ordered Hg0.5Zn0.5Te in R3m was studied in r2SCAN (remark: doubtful: it includes the strain energy of another functional's geometry), where its ΔEf equals -0.37 eV atom⁻¹.

GeSb2SeTe3 in R3m was studied in r2SCAN (remark: doubtful: it includes the strain energy of another functional's geometry), where its ΔEf equals -0.11 eV atom⁻¹.

GeO8SiSn2 in P-1 was studied in PBEsol, where its ΔEf equals -1.98 eV atom⁻¹.

TaNbRu2 in P4/mmm was studied in rVV10 (remark: doubtful: it includes the strain energy of another functional's geometry), where its ΔEf equals -0.25 eV atom⁻¹.

N4Nb2TaZr in P3m1 was studied in PET-MAD-S 1.6 (machine-learned potential), where its ΔEf equals -1.48 eV atom⁻¹.

PdAl in P213 was studied in PBE, where its ΔEf equals -0.90 eV atom⁻¹. Experimentally, PdAl (phase not stated) has a formation enthalpy of -39 kcal/mol (298 K).

Within r2SCAN, pyrite P2Pt is found to have a ΔEf of -0.80 eV atom⁻¹.

Within PBEsol, O3Te in Pnma (remark: doubtful: it includes the strain energy of another functional's geometry) is found to have a ΔEf of -0.93 eV atom⁻¹. Measurements on O3Te (R-3c) find a formation enthalpy of -352 kJ/mol.

Within MACE-MPA-0 (machine-learned potential), a freestanding sheet of LiO2Sb in P4mm (1L) (remark: doubtful: it includes the strain energy of another functional's geometry) is found to have a ΔEf of -1.66 eV atom⁻¹.

Within PET-MAD-S 1.6 (machine-learned potential), Pb3S2Se in C2/m is found to have a ΔEf of -0.70 eV atom⁻¹.

A freestanding sheet of γ-GaSe in R3m (1L) was studied in LDA (remark: doubtful: it includes the strain energy of another functional's geometry), where its ΔEf equals -0.50 eV atom⁻¹.

Within PBE, MnP-type GePt in Pnma (remark: doubtful: it includes the strain energy of another functional's geometry) is found to have a ΔEf of -0.44 eV atom⁻¹. In the lab, GePt (Pnma) shows a formation enthalpy of -91 kJ/mol (by direct synthesis calorimetry).

Within revPBE, hexagonal Br3CdCs (remark: doubtful: it includes the strain energy of another functional's geometry) is found to have a ΔEf of -1.43 eV atom⁻¹. Experiment gives Br3CdCs (P63/mmc) a formation enthalpy of -743 kJ/mol (powder, 298.1 K, solution calorimetry).

Within r2SCAN, CTaW in P3m1 is found to have a ΔEf of -0.40 eV atom⁻¹.

ordered TiSi0.5Ge0.5 in C2/m was studied in PW91 (remark: doubtful: it includes the strain energy of another functional's geometry), where its ΔEf equals -0.47 eV atom⁻¹.

HfZrTiNi3Sn3 in Cm was studied in r2SCAN+rVV10 (remark: doubtful: it includes the strain energy of another functional's geometry), where its ΔEf equals -0.68 eV atom⁻¹.

A freestanding sheet of Ge2InS5Sb in P3m1 (1L) was studied in LDA (remark: doubtful: it includes the strain energy of another functional's geometry), where its ΔEf equals -0.43 eV atom⁻¹.

Mg6S4SeTe in P3 was studied in PET-MAD-S 1.6 (machine-learned potential), where its ΔEf equals -1.52 eV atom⁻¹.

AgAlLi2 in F-43m was studied in PBE (remark: doubtful: it includes the strain energy of another functional's geometry), where its ΔEf equals -0.25 eV atom⁻¹.

beta-N4Si3 was studied in r2SCAN (remark: doubtful: it includes the strain energy of another functional's geometry), where its ΔEf equals -1.32 eV atom⁻¹. Measurements on it find a formation enthalpy of -828 kJ/mol (powder, 298.15 K, fluorine combustion calorimetry).

Within PBE, RbMgCl3 in P63/mmc is found to have a ΔEf of -1.97 eV atom⁻¹.

Within LDA, Ge2BiSb3Te8 in Cm (remark: doubtful: it includes the strain energy of another functional's geometry) is found to have a ΔEf of -0.09 eV atom⁻¹.

Within r2SCAN+rVV10, MoS4Sn in P2_1/m (remark: doubtful: it includes the strain energy of another functional's geometry) is found to have a ΔEf of -0.63 eV atom⁻¹.

Cd8Hg3S2Se10Zn in P1 was studied in PET-OMat-S+D3(BJ) (machine-learned potential), where its ΔEf equals -0.47 eV atom⁻¹.

Within PET-OMat-S (machine-learned potential), AlAsIn2P2 in Imm2 is found to have a ΔEf of -0.34 eV atom⁻¹.

Within r2SCAN, CdHgTe2 in P3m1 (remark: doubtful: it includes the strain energy of another functional's geometry) is found to have a ΔEf of -0.36 eV atom⁻¹.

BeGa2Ti3 in P-3m1 was studied in PBE (remark: doubtful: it includes the strain energy of another functional's geometry), where its ΔEf equals -0.24 eV atom⁻¹.

Within PBE, BaCaSi4 in C2221 (remark: doubtful: it includes the strain energy of another functional's geometry) is found to have a ΔEf of -0.39 eV atom⁻¹.

Ti2PtAu in P4/mmm was studied in PBEsol, where its ΔEf equals -0.66 eV atom⁻¹.

MoN2Ti3 in Imm2 was studied in LDA, where its ΔEf equals -1.38 eV atom⁻¹.

Ge6SnC in Cm was studied in LAK (remark: doubtful: it includes the strain energy of another functional's geometry), where its ΔEf equals 0.38 eV atom⁻¹.

Fe2P-type GePt2 was studied in PBE (remark: doubtful: it includes the strain energy of another functional's geometry), where its ΔEf equals -0.31 eV atom⁻¹.